CoNiTi2O6 (space group R3); HSE03 (remark: not the ground state); magnetic moment: 0.50 μB per atom
Zn2Mg3O5 (space group C2/m), -1.5% uniaxial strain along [001]; DFT-PBE; computed minimum vertical band gap: 2.878 eV
MgPb2Zn3Se6 (space group P31m); DFT (LDA); volumetric mass density: 5.811 g/cm3; mean distance to the closest neighbouring atom: 2.506 angstrom; lattice constant a: 7.006 angstrom; lattice constant c: 7.453 angstrom; avg. NN distance at the Pb site (4 neighbors): 2.869 angstrom
TiSrO3 (space group Amm2); PBE+U; total-energy difference E − E_R3m: 0.00 meV per atom
WTiO5 (space group I4mm); DFT-PBEsol (remark: doubtful: it includes the strain energy of another functional's geometry); enthalpy of formation: -2.41 eV/atom
Ge3Si3N8 (space group C2); PET-OMat-S (machine-learned potential); bulk modulus K: 216 GPa
Mo3W4 (space group Fmm2); DFT-PBEsol; longest W bond length in the first coordination shell: 2.737 angstrom
antifluorite PbMg2, -1% uniaxial strain along [110]; r2SCAN+D3(BJ); atomic volume: 26.1 Å3/atom [measured: unstrained PbMg2 (Fm-3m): volume 26.62 Å³/atom (diffraction)]
CsCl-type HgLa; DFT-PBE; electronic DOS in a window of about ±0.2 eV centered on the Fermi energy: 1.466 states/eV per atom; average Fermi velocity: 3.142 10⁵ m/s; G_Hill: 15.76 GPa; isotropic Young's modulus in the Voigt–Reuss–Hill (VRH) scheme: 42.79 GPa; elastic stiffness coefficient c11: 61.00 GPa; elastic stiffness coefficient c12: 44.76 GPa
cubic BAs (space group F-43m), +1% biaxial strain in the (001) plane; PBE+D3; computed band gap: 1.01 eV [measured: unstrained BAs (F-43m): band gap 1.8 eV (approximate value)]
HfSiO4 (space group P2), -2.25% uniaxial strain along [010]; DFT-PBEsol (remark: doubtful); mh* (harmonic average over directions): 2.724 mₑ
Sr2Fe2OS2F2 (space group I4/mmm); vdW-DF-C09; computed band gap: 0.00 eV
K4MoPtF12 (space group R-3m); DFT-PBE (remark: doubtful); lattice constant a: 6.007 angstrom; lattice constant c: 30.06 angstrom
MgZn4O5 (space group R3m); DFT (LDA); atomic volume: 11.6 Å3/atom
Ge5S4Se6 (space group P-3m1), +2.4% biaxial strain in the (0001) plane; rev-vdW-DF2; ε⊥ (normal to the (0001) plane): -2.853 %
Al2Se3 (space group R3); DFT-r2SCAN; mh* (harmonic average over directions): 1.263 mₑ
Mg3CdZn2Se6 (space group P3m1); DFT-PBEsol; atomic volume: 25.2 Å3/atom
Al5ScN6 (space group R3); DFT-PBE; G_Hill: 96.73 GPa; isotropic Young's modulus in the Voigt–Reuss–Hill (VRH) scheme: 245.9 GPa; elastic stiffness coefficient c11: 327.8 GPa; elastic stiffness coefficient c12: 137.3 GPa; elastic stiffness coefficient c13: 112.0 GPa
VLi2Se2 (space group Fmm2), -2% biaxial strain in the (001) plane; DFT-PBEsol; lattice constant a: 7.984 angstrom; cell parameter along the b axis: 8.253 angstrom; lattice constant c: 11.97 angstrom; volumetric mass density: 3.752 g/cm3; mean distance to the closest neighbouring atom: 2.497 angstrom; min. V–1NN distance: 2.474 angstrom
4H-SiC, started as P63mc (form 1); HSE03; computed band gap: 2.97 eV [measured: band gap 3.3 eV (4H, indirect)]
Cd8SSe7 (space group Pm), +6.75% shear strain between [100] and [001]; HSE06@PBE; computed band gap: 1.39 eV
AlGaInAs3 (space group P3m1); PBE+D2; atomic volume: 24.0 Å3/atom
Sn2S3Se, ultrathin sheet, +3% uniaxial strain along a shortest lattice vector; DFT-PBEsol; EA: 5.44 eV
In8CuAu (space group C222); DFT-PBEsol; lattice constant a: 6.192 angstrom; cell parameter along the b axis: 11.93 angstrom; lattice constant c: 6.295 angstrom; volumetric mass density: 8.420 g/cm3; mean distance to the closest neighbouring atom: 2.733 angstrom; min. Cu–1NN distance: 2.714 angstrom
PdTiSi2 (space group Pmn21); DFT-PBE; atomic volume: 14.7 Å3/atom
WNbS4 (space group P-6m2); PBE+D3(BJ); electronic DOS in a window of about ±0.2 eV centered on the Fermi energy: 0.421 states/eV per atom
MnPdFe2 (space group P3m1), -1% biaxial strain in the (0001) plane; DFT-PBEsol (remark: not the ground state; doubtful); magnetic moment: 0.46 μB per atom
Co2MoB4 (space group Immm), -2% uniaxial strain along [001]; DFT (LDA); atomic volume: 7.8 Å3/atom [measured: unstrained Co2MoB4 (Immm): volume 8.34 Å³/atom (diffraction)]
BaZnSe2 (space group P3m1), at 2 GPa; AM05; atomic volume: 31.3 Å3/atom
FeLiN (space group P63mc), +0.75% uniaxial strain along [0001]; vdW-DF-C09 (remark: without LO-TO splitting); top zone-centre optical mode: 727 cm^-1
MoCr2Eu2Si4 (space group P21/c); PBE+U; enthalpy of formation: -0.20 eV/atom
AlTa2TiC2 (space group P3m1), +1.12% shear strain between [11-20] and [0001]; DFT-PBEsol; mean distance to the closest neighbouring atom: 2.250 angstrom; min. Ta–1NN distance: 2.133 angstrom; longest Ta bond length in the first coordination shell: 2.230 angstrom